At the rev-vdW-DF2 level, tetragonal BiFeO3 (remark: doubtful) shows a hole mass (harmonic mean over directions) of 1.937 m_e.
At the LDA level, α-KrF2 (at p = 4 GPa) shows a calculated smallest direct gap of 2.756 eV.
At the GAM level, tetragonal MnAgIn2Te4 (I-42m) shows a formation energy of -0.23 eV/atom.
At the PBEsol+SOC level, Sr3SiS (Pm-3m) shows a volume of 33.7 Å³/atom.
At the r²SCAN level, trigonal Nb2WSi3C6 (P3m1) (uniaxial [1-100] strain of -1%) shows a mean transverse strain of 0.244 %.
At the HSE06 level, trigonal PbMg2Cl6 (P-31m) shows a calculated smallest direct gap of 5.305 eV.
At the LDA level, tetragonal ScCrO4 (I41/amd) (I41/amd symmetry prior to optimization) shows a magnetic moment of 0.16 μB/atom.
According to HSE06, tetragonal Y4CGe2 (I4/mmm) has a calculated band gap of 0.00 eV.
When C6H4F8N2O6 (P-1) is measured, the volume is 11.69 Å³/atom (293 K, diffraction). At the r2SCAN+rVV10 level, triclinic C6H4F8N2O6 (P-1) shows a volume of 10.1 Å³/atom.
According to PBEsol, tetragonal Nb2MoNi (P4/mmm) has a density of states within about 0.2 eV of the Fermi level of 0.964 states/eV per atom, a mean Fermi velocity of 3.207 10⁵ m/s, a shear modulus (Hill average) of 63.24 GPa, a Young's modulus (Hill average) of 172.8 GPa, an elastic constant C11 of 343.3 GPa and an elastic constant C12 of 175.2 GPa.
According to rVV10, alpha-O (C2/m) (uniaxial [010] strain of -1%) has a largest spin moment on one atom of 0.645 μB, an energy relative to the unstrained cell of 0.033 meV/atom and a uniaxial stress, positive in tension of -0.066 GPa.
At the r²SCAN level, tetragonal Zr2CrAg (P4/mmm) ((001) in-plane biaxial strain of +2%) (remark: doubtful) shows an energy relative to the unstrained cell of 4.417 meV/atom.
In experiments on InSb (F-43m), the volume is 34.12 Å³/atom (diffraction). At the PBEsol level, orthorhombic InSb (Cmcm) shows a volume of 27.0 Å³/atom.
According to PBEsol, rhombohedral Ir3Te4 (R-3m) ((11-20) in-plane biaxial strain of -0.8%) has a volume of 22.6 Å³/atom.
In experiments on AgGaSe2 (I-42d), the volume is 24.42 Å³/atom (diffraction). At the rSCAN level, tetragonal AgGaSe2 (P42/m) shows a volume of 31.4 Å³/atom.
At the PBEsol0 level, monoclinic RuO4 (C2/c) (uniaxial [100] strain of +1.5%) shows a calculated smallest direct gap of 4.301 eV and a median energy of the optical transitions of 7.162 eV.
At the PET-OMat-S+D3(BJ) (machine-learned potential) level, CsCuC2 (P42/mmc) shows a volume of 27.3 Å³/atom.
At the PBEsol level, rhombohedral Pb2Zn3S5 (R3m) (at p = 3 GPa) shows a calculated band gap of 0.40 eV.
At the PET-MAD-S 1.6 (machine-learned potential) level, trigonal Cd2MgSSe2 (P-3m1) shows an elastic constant C44 of 34.88 GPa, a Poisson's ratio (Hill average) of 0.279, a longitudinal speed of sound in a polycrystal of 4.524 km/s, a transverse speed of sound in a polycrystal of 2.503 km/s and an elastic Debye temperature of 300.0 K.
According to HSE06, monoclinic YCuS2 (C2/m) has a calculated smallest direct gap of 2.551 eV, a shear modulus (Hill average) of 32.53 GPa, a Young's modulus (Hill average) of 83.63 GPa, a Poisson's ratio (Hill average) of 0.285, a longitudinal speed of sound in a polycrystal of 5.007 km/s and a transverse speed of sound in a polycrystal of 2.744 km/s.
According to r²SCAN, orthorhombic BeCd2SeTe2 (Imm2) has an electron effective mass of 0.14 m_e.
At the PET-OMat-S (machine-learned potential) level, orthorhombic Ba3Ag3Cd2InGe6 (F222) shows a bulk modulus of 48 GPa.
According to PBEsol, orthorhombic MgVO3 (Cmcm) ((010) in-plane biaxial strain of -1%) has a magnetic moment of 0.20 μB/atom.
According to HSE06, a 2D slab of Hf4ZrSe10 has a calculated smallest direct gap of 2.038 eV.